Simulation summary

LDA predicts that Hf3TaAl2C2 (space group P3m1) has a bulk modulus of 165 GPa.
revTPSS gives B2 YIr a formation energy from the elements of -0.69 eV atom⁻¹. Experimentally, it has a formation enthalpy of -132 kJ/mol, or -0.683 eV/atom (powder, direct synthesis calorimetry at 1473 K).
r2SCAN gives cubic Fe2 Sc1 (space group Fd$\bar{3}$m) an average volume per atom of 14.5 Å³/atom. Experimentally, it has a volume of 14.53 Å³/atom (diffraction).
HSEsol predicts that Pb15BiTe16 (space group Im-3m) has a net magnetic moment μ of 0.00 μB/atom.
r2SCAN predicts that monoclinic Ba5 O6 Sr1 (space group C2/m) has a mass density of 5.84 g/cm3, an energy relative to the most stable decomposition products of 13 meV/atom and an atomisation energy per atom of 5.19 eV atom⁻¹.
r2SCAN+rVV10 gives the neutral point defect V$_{Ge}$ in trigonal Ge2 In1 Sb1 Te5 (space group P3m1) (germanium-rich environment) a formation enthalpy of 0.02 eV.
HSE06 predicts that monoclinic Ba3 P6 Si4 (space group P2$_{1}$/m) has a theoretical min. direct gap of 1.08 eV and a theoretical E$_{g}$^SOC of 1.08 eV.
r2SCAN predicts that trigonal Hg7 Mg2 (space group P$\bar{3}$m1) has a formation energy from the elements of -0.06 eV atom⁻¹.